{"compound": "Ra2PtScO6", "space_group": "Fm-3m", "method": "r2SCAN meta-GGA", "volume [Å³ per atom]": 14.1}
{"compound": "Hf2NiCu3Ga2", "space_group": "P3m1", "method": "r2SCAN meta-GGA", "volume [Å³ per atom]": 14.7}
{"compound": "C6H5AsN2S2", "space_group": "P-1", "method": "r²SCAN+rVV10", "volume [Å³ per atom]": 12.5, "experiment": "volume = 12.93 Å³/atom (93 K, diffraction)"}
{"compound": "BaFeBP₂O₉", "space_group": "P1̄, #2", "method": "r²SCAN+U", "volume [Å³ per atom]": 12.3}
{"compound": "NaCuIn₂S₄", "space_group": "I4̄, #82", "method": "r2SCAN meta-GGA", "volume [Å³ per atom]": 23.7}
{"compound": "Cs₂PuSe₃", "space_group": "C2/c, #15", "method": "r²SCAN+rVV10", "volume [Å³ per atom]": 40.0}
{"compound": "iron aluminate", "space_group": "Imma, #74", "method": "r²SCAN+U", "volume [Å³ per atom]": 9.6, "experiment": "FeAl2O4 (Fd-3m): volume = 9.69 Å³/atom (diffraction)"}
{"compound": "Li₃(TeO₃)(OH)", "space_group": "P2₁/m, #11", "method": "r²SCAN+rVV10", "volume [Å³ per atom]": 11.3, "experiment": "volume = 11.85 Å³/atom (293 K, diffraction)"}